Calculated properties

Task: estimate the MACE-MPA-0 (machine-learned potential) result for CdMgO6Sn2 (space group R3) (remark: without LO-TO splitting).
Answer: top optical phonon 601 cm-1

Q: What does DFT (PBEsol) give for SnSi4C5 (space group I-4m2) (remark: without LO-TO splitting)?
A: The top optical phonon is 876 cm-1.

Task: estimate the MACE-MPA-0 (machine-learned potential) result for Ca2O6SnTa (space group P4/mmm) (remark: without LO-TO splitting).
Answer: top optical phonon 650 cm-1

Task: estimate the MACE-MPA-0 (machine-learned potential) result for BaO6SrZr2 (space group I-42m) (remark: without LO-TO splitting).
Answer: top optical phonon 745 cm-1

Task: estimate the PET-OMat-S (machine-learned potential) result for Ba2FeNiO6 (space group P4/mmm) (remark: without LO-TO splitting).
Answer: top optical phonon 456 cm-1

Q: What does PBE+D3(BJ) give for Hf2SnPtS8 (space group P2/m) (remark: without LO-TO splitting)?
A: The top optical phonon is 335 cm-1.

Experiment gives Br6Cs2Pd (Fm-3m) a highest zone-centre phonon of 255 cm⁻¹ (powder, far-infrared ATR peak).
Task: estimate the DFT (r2SCAN) result for vacancy-ordered double perovskite Br6Cs2Pd (space group Fm-3m) (remark: without LO-TO splitting).
Answer: top optical phonon 245 cm-1

Q: What does PET-OMat-S (machine-learned potential) give for Al2Li3O6Ti (space group C2/m) (remark: without LO-TO splitting)?
A: The top optical phonon is 639 cm-1.

Experimentally, ScN (Fm-3m) has a highest zone-centre phonon of 340.7 cm⁻¹ (film, spectroscopic ellipsometry).
Task: estimate the RPBE result for ScN (space group P63mc) (on the lattice of InN) (remark: without LO-TO splitting).
Answer: top optical phonon 484 cm-1

In experiments on unstrained BaO3Zr (cubic perovskite, Pm-3m), the highest zone-centre phonon is 520 cm⁻¹ (ceramic, IR spectroscopy).
Q: What does rigid-ion Morse (force field) give for cubic perovskite BaO3Zr (biaxially strained by +2.4% in the (110) plane, cell otherwise fixed) (remark: without LO-TO splitting)?
A: The top optical phonon is 748 cm-1.

Measurements on PbTe (Fm-3m) find a highest zone-centre phonon of 31.7 cm⁻¹ (a transverse optical mode, at 300 K).
Q: What does DFT-LDA give for PbTe (space group P6_3/mmc) (remark: without LO-TO splitting)?
A: The top optical phonon is 111 cm-1.

Q: What does DFT (PBE) give for a freestanding sheet of BrGe2N (remark: without LO-TO splitting)?
A: The top optical phonon is 640 cm-1.

Task: estimate the PET-OMat-S (machine-learned potential) result for CrO6W (space group P4/mmm) (remark: without LO-TO splitting).
Answer: top optical phonon 692 cm-1

As measured, CdS (F-43m) has a highest zone-centre phonon of 246 cm⁻¹ (film, 4.1 nm, 100 K, in situ resonant Raman).
Q: What does Stillinger-Weber (force field) give for CdS (space group P6_3mc) (constrained to the CdSe lattice) (remark: without LO-TO splitting)?
A: The top optical phonon is 349 cm-1.

Q: What does PET-MAD-S 1.6 (machine-learned potential) give for Li2MgIn (space group Fm-3m) (remark: without LO-TO splitting)?
A: The top optical phonon is 341 cm-1.

Q: What does PET-MAD-S 1.6 (machine-learned potential) give for As2Ga4PSb (space group Pm) (constrained to the In4PAs2Sb lattice) (remark: without LO-TO splitting)?
A: The top optical phonon is 260 cm-1.